First-principles data

## tetragonal SiO2 in I-42d, +3% strain along [110], no Poisson relaxation
DFT-LDA results
calculated band gap: 5.59 eV
observed: unstrained SiO2 (hexagonal, P3121): band gap 8.9 eV (direct)

## monoclinic AgAu2Ni in Cm
HISS results
remark: doubtful: the cells may be in different spin or electronic states, so their differences needn't come from the stated change
energy of mixing from Au3Ag and Ni3Ag in the Pmm2 structure: 211.3 meV/atom

## SnPb2SiO8 in Immm
HSE results
calculated smallest direct gap: 1.672 eV
hole mass (harmonic mean over directions): 1.579 m_e

## rhombohedral ordered Sn0.5Ge0.5Se0.5Te0.5 in R3m
GGA-PBEsol results
volume: 26.4 Å³/atom

## tetragonal Ir2FeTa in I-4m2
PET-OMat-S (machine-learned potential) results
remark: not the ground state
elastic constant C44: 152.4 GPa
Poisson's ratio (Hill average): 0.237
longitudinal speed of sound in a polycrystal: 4.528 km/s
transverse speed of sound in a polycrystal: 2.658 km/s
elastic Debye temperature: 359.7 K

## RuCo4Al5 in P4/mmm
SOGGA results
formation energy: -0.61 eV/atom

## Ti3NbAl4 in C2/m
r²SCAN results
formation energy: -0.45 eV/atom

## monoclinic La4Te3SeS3 in C2
PET-OMAD-S+D3(BJ) (machine-learned potential) results
remark: without LO-TO splitting
highest zone-center phonon: 285 cm-1

## NaRhO2 in R3m
GGA-PBEsol results
volume: 11.0 Å³/atom
observed: NaRhO2 (R-3m): volume 10.75 Å³/atom (diffraction)

## trigonal InTe in P-3m1
HSE06+D3 results
calculated smallest direct gap: 0.764 eV
observed: InTe (I4/mcm): band gap 0.22 eV (polycrystal, optical absorption)

## tetragonal OsBeGe in I4mm, constrained to the BeOsSi lattice
HSE results
calculated smallest direct gap: 2.373 eV

## Mg2LuAg in F-43m
GGA-PBEsol results
elastic Debye temperature: 239.1 K

## TaMoGe2Si2 in Amm2
SevenNet-l3i5 (machine-learned potential) results
remark: without LO-TO splitting
highest zone-center phonon: 391 cm-1

## Ca3YSc2Pt6 in C2
GGA-PBEsol results
formation energy: -0.95 eV/atom

## orthorhombic Rb4I3BrF4 in Amm2, ε_[001] = +0.5%, uniaxial
r²SCAN results
energy relative to the unstrained cell: 0.113 meV/atom
uniaxial stress, positive in tension: 0.245 GPa

## tetragonal HfInSb in P4/nmm
DFT-LDA results
density of states within about 0.2 eV of the Fermi level: 0.360 states/eV per atom

## tetragonal MgRbH2F in P4/mmm
GGA-PBEsol results
formation energy: -1.26 eV/atom

## TiNb3S5Se3 in P3m1
r2SCAN+rVV10 results
formation energy: -1.23 eV/atom

## orthorhombic Ga2Hf in Cmcm
HSE results
calculated band gap: 0.00 eV

## CrRh2 in P63/mmc, +2% biaxial strain in the (11-20) plane, other dimensions held
DFT-LDA results
density of states within about 0.2 eV of the Fermi level: 0.821 states/eV per atom
energy relative to the unstrained cell: 21.10 meV/atom
mean in-plane stress, positive in tension: 12.79 GPa

## cubic InNi3C in Pm-3m
HSE results
density of states within about 0.2 eV of the Fermi level: 0.284 states/eV per atom

## tetragonal CuPd2Zr in I4/mmm, constrained to the ZrPd2Au lattice
HSE results
calculated band gap: 0.00 eV

## trigonal WNb2TiN4 in P3m1
rev-vdW-DF2 results
calculated band gap: 0.00 eV

## cubic Cu4PdZr in F-43m
OFR2 results
formation energy: -0.34 eV/atom